When intermetallic TaIrRhZn (I-4m2) is calculated with DFT-PBEsol, the B0 is 260 GPa. We ran vdW-DF-cx on the (101) surface of AuAl (P4/nmm) (8.8 Å film) and found that its electronic DOS in a window of about ±0.2 eV centered on the Fermi energy is 0.386 states/eV per atom. When Hf-site La (LaHf) (4-fold site) in hafnium germanide Hf3Ge2 (P4/mbm) (on 1 of 18 sublattice sites) is calculated with r2SCAN+SOC, the electronic DOS in a window of about ±0.4 eV centered on the Fermi energy is 0.605 states/eV per atom. We ran DFT-HSE06 on a (11-20) slab of barium zirconium palladium antimonide BaZrPd2Sb2 (P-3m1) (4.6 Å thick film) and found that its computed smallest direct gap is 0.997 eV. We ran MS-B86bl on the zirconium molybdenum nitride ZrMoN2 (P-6m2) and found that its electronic DOS in a window of about ±0.4 eV centered on the Fermi energy is 0.391 states/eV per atom. We ran DFT-r2SCAN on a neutral O vacancy (VO) (next to 2 In, 1 Mg and 1 Zn) in ordered Mg0.5Zn0.5In2O4 (R3m) (28-atom supercell, elemental reference states) and found that its ΔEf is 4.56 eV. We ran HISS on a sheet of ZrS2 and found that its electron affinity χ is 5.08 eV. When a 2D form of hafnium tin selenide Hf2Sn3Se10 (C2/m) (1-layer) is calculated with rVV10 (remark: doubtful), the vacuum work function is 6.01 eV. When a (100) slab of GeSi2 (I41/amd) (7.8 Å layer with hydrogen surface passivation) is calculated with HSE12s, the ionization potential is 5.02 eV. When Cl substituting for C (next to 3 Ti and 3 V) in Ti4VAl2C3 (R-3m) (1 in 12) is calculated with PET-OMat-S (machine-learned potential), the ΔE_sub is 2.04 eV. When a (100) slab of intermetallic Ta4Nb5 (I4/mmm) (9.8 Å thick film) is calculated with DFT-r2SCAN, the surface energy per unit area is 2.58 J/m2. When Fe-site Ru (RuFe) in intermetallic MnFe2Al (I4/mmm) (on 1 of 16 sublattice sites) is calculated with MS1 (remark: doubtful), the net spin magnetic moment per cell is 0.000 Bohr magnetons. When intermetallic Rh7Ga (Fm-3m) is calculated with rev-vdW-DF2, the electronic DOS in a window of about ±0.4 eV centered on the Fermi energy is 1.058 states/eV per atom. When a (010) slab of intermetallic Ba2IrPdIn4 (Amm2) (6.8 Å thick film) is calculated with DFT-r2SCAN, the mean NN distance is 2.804 angstrom, the film thickness measured between the outermost atomic centers is 5.108 angstrom and the shortest interatomic contact is 2.686 angstrom. When Cr-site W (WCr) in β-dichromium nitride (on 1 of 18 sublattice sites) is calculated with OFR2 (remark: doubtful: it includes the strain energy of another functional's geometry), the ΔE_sub is 0.57 eV. We ran DFT-r2SCAN on a neutral Sr vacancy (VSr) in strontium telluride SrTe2 (I4/mcm) (48-site supercell, μ_Te at the Te-rich limit) and found that its ΔEf is 0.75 eV. When Ag-site Pb (PbAg) in platinum silver boride Pt2AgB (P21/m) (on 1 of 8 sublattice sites) is calculated with DFT-HSE06, the electronic DOS in a window of about ±0.4 eV centered on the Fermi energy is 0.218 states/eV per atom. When Ni3AuInBi (P3m1) is calculated with SevenNet-0 (machine-learned potential), the heat of formation is 0.02 eV per atom. We ran DFT-r2SCAN on Zn substituting for Sn in Pd9Sn2Bi (P4/mmm) (1 in 4) (remark: doubtful: the average over energy may be far from the value at the Fermi level itself, and can even change the other way) and found that its electronic DOS in a window of about ±0.4 eV centered on the Fermi energy is 0.431 states/eV per atom. We ran DFT-HSE06 on C substituting for O (3-fold site) in CaPt2AuO6 (C2/m) (1 in 18) and found that its electronic DOS in a window of about ±0.4 eV centered on the Fermi energy is 0.210 states/eV per atom. When PdRb2Br4Cl2 (I4/mmm) is calculated with ωB97X, the computed maximum bandgap in the neighbourhood of the Fermi energy is 5.973 eV and the computed HOMO-LUMO energy gap ΔEHL is 5.973 eV. Experimentally, TiPd3 (Pm-3m) has a volume of 13.94 Å³/atom (diffraction). When L12 TiPd3 (Pm-3m) is calculated with DFT-PBEsol, the average volume per atom is 14.4 Å³/atom. When Co-site Sb (SbCo) in B20 cobalt monosilicide (Sb doping level: 25%) is calculated with DFT-PBEsol, the computed HOMO-LUMO energy gap ΔEHL is 0.000 eV. We ran DFT (LDA) on a neutral Sb vacancy (VSb) in Bi2SbSe3 (P-3m1) (36-atom supercell, elemental reference states) (remark: doubtful: it includes the strain energy of another functional's geometry) and found that its ΔEf is 1.93 eV.